| Compound | Space group | Case | experiment | Theory | Remark | Calculated smallest direct gap [eV] |
|---|---|---|---|---|---|---|
| Al2Se2Te | I41md, no. 109 | external pressure of 8 GPa | - | DFT-PBEsol | - | 1.586 |
| Cu2SiSe3 | Imm2, no. 44 | - | - | HSEsol | doubtful | 0.663 |
| BTe | R-3m, no. 166 | - | - | DFT (LDA) | - | 2.373 |
| KInS | P21/m, no. 11 | +2% equibiaxial strain in (001) | - | HISS+SOC | - | 2.054 |
| InGaZnO4 | R3m, no. 160 | external pressure of 10 GPa | InGaZnO4 (R-3m) at ambient pressure: band gap 3.27 eV (powder, optical gap) | GW (G₀W₀@r2SCAN) | - | 3.482 |
| YGaAl2N4 | Pmm2 | +1.2% uniaxial strain along [010] | - | DD-r2SCANH | - | 4.173 |
| Cs2PbBrI3 | Immm, no. 71 | +0.8% equibiaxial strain in (001) | - | MGGAC | - | 2.568 |
| F | R-3m, no. 166 | - | - | B3LYP | - | 6.056 |
| LiLuC2O6 | R-3, no. 148 | uniaxial strain ∥ [0001]: +0.8% | - | CAM-B3LYP | - | 10.50 |
| Sr6ZrO8 | Fm-3m, no. 225 | +4.5% strain along the [111] axis, no transverse cell relaxation | - | DFT-r2SCAN | - | 4.016 |
| RbTlS | P3m1, no. 156 | - | - | r2SCAN0 | - | 3.110 |
| CaGaH5 | P21, no. 4 | - | - | DFT-r2SCAN | - | 3.524 |
| Ba3Zr2PbO9 | P-3m1, no. 164 | -2.25% equibiaxial strain in (0001), other strain components zero | - | vdW-DF-cx | - | 3.640 |
| low-pressure Mg3BN3 | - | - | - | RS-DDH | - | 3.239 |
| SnS2 | R-3m, no. 166 | uniaxial strain ∥ [1-100]: +3% | unstrained SnS2 (CdI2 type (C6), P-3m1): smallest direct gap 2.88 eV (direct transition, optical absorption) | PBEsol0 | - | 3.059 |
| SnGe2SiS8 | P-4, no. 81 | keeping the SnGe2SiSe8 lattice | - | DFT-r2SCAN | - | 2.684 |